Calculated properties

Cu2O [Pn-3m], +3% uniaxial strain along [111] by rigid-ion Morse (force field) -> volume 13.0 Å3/atom; vs experimental value: unstrained Cu2O (Pn-3m): volume = 12.96 Å³/atom (diffraction)
Bi1 C2 V1 [P63mc] by PBE+D3(BJ) -> volume 16.6 Å3/atom
Cd4 S3 Se3 Zn2 [P3m1] by PET-OMAD-S+D3(BJ) (machine-learned potential) -> volume 23.7 Å3/atom
1T-tantalum(IV) selenide [P-3m1], -0.75% biaxial strain in the (0001) plane by PBE+D3(BJ) -> volume 20.7 Å3/atom; vs experimental value: unstrained TaSe2 (P63/mmc): volume = 21.75 Å³/atom (diffraction)